DFT results

Compound  Space group  System  Functional  Remark  Result  measured
Mn<sub>2</sub>Co<sub>3</sub>Al  Cmmm  -  DFT-HSE06  -  density of states within about 0.2 eV of the Fermi level 0.461 states/eV per atom; spin polarisation near the Fermi level -38.56 %; largest spin moment on one atom 3.529 μB  -
SrPt<sub>2</sub>ZnIn  I-4m2  neutral Pt monovacancy (VPt), 25-atom cell  DFT-PBEsol  -  density of states within about 0.4 eV of the Fermi level 0.445 states/eV per atom  -
BeY<sub>3</sub>CrS<sub>7</sub>  P6<sub>3</sub>  neutral S monovacancy (VS) (site 3 of 3), 24-atom cell, from the pure elements  DFT-PBEsol  not the ground state; doubtful  formation energy 2.97 eV  -
YCu<sub>3</sub>P<sub>2</sub>  P-3m1  -  optB88-vdW  -  density of states within about 0.4 eV of the Fermi level 0.106 states/eV per atom  -
CsK<sub>2</sub>CdF<sub>5</sub>  Immm  neutral K on the Cs site (KCs), 36-atom cell, from the pure elements  DFT-r2SCAN  -  formation energy 0.32 eV  -
Sc6MnBi2  P-62m  -  DFT (LDA)  -  density of states within about 0.4 eV of the Fermi level 0.868 states/eV per atom  -
Zr<sub>2</sub>NbAu  P4/mmm  (110) facet, 7.3 Å film  SCAN+rVV10  -  density of states within about 0.2 eV of the Fermi level 1.249 states/eV per atom  -
Th<sub>2</sub>Al<sub>2</sub>C<sub>3</sub>  Pnnm  (010) facet, 11.5 Å film  optPBE-vdW  -  work function 3.33 eV  -
SrPdSb  I4<sub>1</sub>md  (100) facet, 9.0 Å film  DFT-r2SCAN  -  density of states within about 0.2 eV of the Fermi level 0.613 states/eV per atom  -
B19 TiPd  Pmma  -  DFT-PBEsol  -  volume 15.1 Å³ per atom  TiPd (Pm-3m): volume = 16.08 Å³/atom (diffraction)
InGaAs2  P-4m2  (100) surface, 18.7 Å film  r²SCAN+D3(BJ)-ATM  -  surface energy 0.72 J/m²  -
Li<sub>2</sub>TlCl<sub>3</sub>  Immm  -  PET-OMat-S (machine-learned potential)  -  bulk modulus 24 GPa  -
thortveitite (Sc2Si2O7)  C2/m  H substituting for O (site 3 of 3), 1 in 21  mBEEF  doubtful: it includes the strain energy of another functional's geometry  substitution energy 6.96 eV  -
LiZnCl<sub>3</sub>  C2/m  -  rVV10  -  computed band gap 3.91 eV  -
Nb<sub>2</sub>Si<sub>25</sub>C<sub>27</sub>  R3m  far pair  MS-B86bl  doubtful: it includes the strain energy of another functional's geometry  interaction energy of the pair (negative for attraction) -0.079 eV  -
Hg<sub>2</sub>Zn<sub>2</sub>STe<sub>3</sub>  Cm  (010) facet, 6.5 Å film  HSE12  -  electron affinity 3.62 eV  -